First-principles data

Cs2WO4 in Fd-3m, no. 227 by DFT-r2SCAN → calculated Eg 4.29 eV
BaYb3O4 in Pm-3m, no. 221 by DFT-HSE06 → calculated Eg 1.23 eV
CsAg3S2 in P-3m1, no. 164 by DD-r2SCANH with spin-orbit coupling → calculated Eg 3.66 eV
LiPuO3 in P63/mmc by DFT-r2SCAN → calculated Eg 0.86 eV
NaCeIO6 in P312, no. 149 by DFT-r2SCAN → calculated Eg 2.24 eV
CuP2 in P2_1/c, no. 14 by DFT-HSE06 → calculated Eg 1.55 eV; vs experimental value: band gap 1.55 eV (optical absorption edge at room temperature)
Zr2I3Br in Cm, no. 8 by DFT-HSE06 → calculated Eg 0.65 eV
Pd2AgGa in P4/mmm by DFT-r2SCAN → calculated Eg 0.00 eV
BeCN2 in Cm, no. 8 by DD-r2SCANH → calculated Eg 5.70 eV
NaHoO2 in R-3m, no. 166 by DFT-HSE06 (remark: 4f levels left out) → calculated Eg 6.03 eV
ZnS in I-43d, no. 220 by DFT-HSE06 → calculated Eg 2.98 eV; vs experimental value: ZnS (sphalerite, F-43m): band gap 3.6 eV (at Γ)
Ra3BaGe2 in P2_1/m, no. 11 by DFT-HSE06 → calculated Eg 0.28 eV
GaMoO3 in R-3, no. 148 by r2SCAN+U+rVV10 → calculated Eg 3.37 eV
Cs2P4O11 in C2, no. 5 by DD-r2SCANH with spin-orbit coupling → calculated Eg 9.78 eV
Ca2YCuS4 in C2/m by DFT-r2SCAN → calculated Eg 1.20 eV
K2LiRhF6 in Fm-3m by DFT-HSE06 → calculated Eg 4.45 eV
Re2TeSe3 in P-1, no. 2 by DFT-HSE06 → calculated Eg 1.51 eV
zabuyelite (Li2CO3) by DFT-HSE06 → calculated Eg 7.20 eV; vs experimental value: optical gap 7.5 eV (roughly, between 7.1 and 7.6 eV by the onset's assumed shape, at 295 K, by reflection electron energy loss spectroscopy)
TaFe2Co in F-43m, no. 216 by DFT-r2SCAN → calculated Eg 0.00 eV
MnIr4 in I4/m, no. 87 by DFT-r2SCAN → calculated Eg 0.00 eV
CaMgZnN2 in P3m1, no. 156 by BEEF-vdW → calculated Eg 1.13 eV; vs experimental value: CaMgZnN2 (alloy, P-3m1): band gap 2.45 eV (300 K, band-to-band photoluminescence peak)
LaF3 in P-3c1, no. 165 by DFT-r2SCAN → calculated Eg 7.06 eV; vs experimental value: band gap 9.7 eV
BaZn2N2 in I41/amd by DFT-r2SCAN → calculated Eg 1.18 eV
YHfO2N in P2_12_12_1, no. 19 by DFT-HSE06 → calculated Eg 4.46 eV
BiSbF6 in P1 by PBE0 → calculated Eg 6.47 eV
δ-Ni2Si by DFT-PBE → calculated Eg 0.00 eV; vs experimental value: band gap 0 eV (metallic, no gap)
cubic CsGeCl3 by DFT-HSE06 → calculated Eg 1.26 eV
LuHfNbO6 in C2/c, no. 15 by r2SCANh → calculated Eg 5.04 eV
Be3P4O13 in P1, no. 1 by DD-r2SCANH → calculated Eg 10.79 eV
TlAg5Se3 in P4/nbm by DFT-HSE06 → calculated Eg 0.15 eV
LiMnScS3 in P6322 by r2SCAN+rVV10 → calculated Eg 0.93 eV
NiPd3O6 in Immm, no. 71 by r2SCAN+U → calculated Eg 0.00 eV